Computed values

Compound; Symmetry; System; Method; Work function [eV]; lab value
CaNi5Ge3; P4/mbm; (101) surface, ending in 2 Ni over NiGe2; r²SCAN; 4.11; -
monoclinic AgGeP3Si; Cm; (001) surface, terminated by P over Ge; r²SCAN; 5.17; -
Ba2La3Si7; P-62m; (10-10) surface, ending in Si over Ba; r²SCAN; 3.13; -
orthorhombic FeNbP; Pnma; (210) surface, terminated by P over Nb; r²SCAN; 4.35; -
rhombohedral SSc2Se; R3m; (0001) surface, terminated by Se over Sc; r²SCAN; 5.80; -
FeSi2; Cmce; (001) surface, ending in Fe over 2 Si; r²SCAN; 4.93; FeSi2 (Cmce): work function = 4.7 eV (film, ultraviolet photoelectron spectroscopy)
ThCr2Si2-type Pd2Sb2Sr; I4/mmm; (103) surface, terminated by Pd over Sb; r²SCAN; 3.88; -
orthorhombic CoInMn2; Imm2; (001) surface, terminated by Mn over Co; r²SCAN; 4.08; -
hexagonal FeSn; -; (10-11) surface, terminated by a half layer of Fe over Sn; r²SCAN; 4.11; FeSn (hexagonal kagome (alternating Fe3Sn and Sn2 layers), P6/mmm): work function = 4.1 eV (film, (0001) face, secondary electron cut-off photoemission)
tetragonal MgNbRu2; P4/mmm; (100) surface, terminated by a half layer of Ru over MgNb; r²SCAN; 3.80; -
orthorhombic Ca4Ga3Ir; Pmm2; (100) surface, terminated by Ca2Ga2 over Ca2IrGa; r²SCAN; 3.08; -
cubic Laves phase HoIr2; -; (111) surface, terminated by a half layer of Ho over 3 Ir; r²SCAN; 3.15; -
AuCrTe4; P2/m; (001) surface, ending in half a plane of Te over half a plane of Au, half a plane of Te and Te; r²SCAN+rVV10; 5.46; -
Pd2Ag; I4/mmm; (001) surface, ending in Ag over Pd; r²SCAN; 4.36; -
tetragonal Ag4ScY3; P4/mmm; (100) surface, terminated by Y3Sc over 4 Ag; r²SCAN; 3.34; -
hexagonal AlAuSc; P-62c; (0001) surface, terminated by Sc3Au over Au; r²SCAN; 3.15; -
Co2RhPt; P4/mmm; (100) surface, ending in CoRh over CoPt; r²SCAN; 4.75; -
rock-salt YbS; Fm-3m; (100) surface, ending in YbS over YbS; r²SCAN; 2.39; -
monoclinic Au2BaSb2; P21/m; (001) surface, terminated by a half layer of Sb over Au; r²SCAN+rVV10; 4.22; -
hexagonal Ga3Pd2Y; P6/mmm; (10-11) surface, terminated by Pd over Ga; r²SCAN; 4.39; -
ErCu4Al8; I4/mmm; (101) surface, ending in half a plane of Al over Al and Cu2Al2; r²SCAN; 4.31; -
cubic CeIn3; Pm-3m; (110) surface, terminated by CeIn over 2 In; r²SCAN; 3.01; -
triclinic F2MgMnO8P2V; P-1; (010) surface, terminated by 3 O over P; r²SCAN; 5.48; -
Ba3Rh2RuO9; R3m; (10-11) surface, ending in Ba over O, 2 O and Rh; r²SCAN; 3.89; -
orthorhombic Al22Mo5; Fdd2; (110) surface, terminated by Al (out of 3 Al) over a half layer of Mo, a half layer of Al, Al (out of 3 Al), 3 Al (out of MoAl3), MoAl (out of MoAl3), Al, 3 Al (out of 5 Al), Al (out of MoAl) and MoAl; r²SCAN; 4.32; -
rhombohedral B2Ca3Ni7; R-3m; (0001) surface, terminated by a half layer of Ni over Ca; r²SCAN; 2.60; -
hexagonal AsOsZr; P-62m; (11-21) surface, terminated by OsAs over Zr; r²SCAN; 4.42; -
tetragonal LaSbSc; I4/mmm; (001) surface, terminated by La over Sb; r²SCAN+rVV10; 2.34; -
Tb3Co11B4; P6/mmm; (0001) surface, ending in TbCo2 over 3 Co; r²SCAN; 3.87; -
orthorhombic CrMnTa; Imma; (110) surface, terminated by Ta over CrMn; r²SCAN; 4.25; -
trigonal Cu2HfP2; P-3m1; (10-12) surface, terminated by P over Cu; r²SCAN; 4.37; -
BaBiO3; Pm-3m; (110) surface, ending in half a plane of O over BaBiO; r²SCAN; 4.57; -